monoclinic Cs2InGaSe4 in No. 5 | DFT-LDA | volume per atom 33 Å^3/atom
cubic Ba6HfO8 in No. 225 | r²SCAN | volume per atom 21 Å^3/atom
orthorhombic Cu2SnTe3 in No. 44, under biaxial strain of -0.8% in the (001) plane | HSE12s | volume per atom 29 Å^3/atom
Ge5STe4 in R-3m | r²SCAN | volume per atom 25 Å^3/atom
monoclinic MgZnCd2Te4 in No. 8 | PET-MAD-S 1.6 (machine-learned potential) | volume per atom 33 Å^3/atom
CaF2-type FeSi2, under biaxial strain of +1% in the (111) plane | HSEsol | volume per atom 12 Å^3/atom; vs experiment: unstrained FeSi2 (P4/mmm): volume = 12.88 Å³/atom (diffraction)
monoclinic Y2Ag2Se3S in No. 8 | GGA-PBEsol | volume per atom 24 Å^3/atom
tetragonal WZnAl2 in No. 119, under biaxial strain of +2% in the (001) plane | r²SCAN | volume per atom 15 Å^3/atom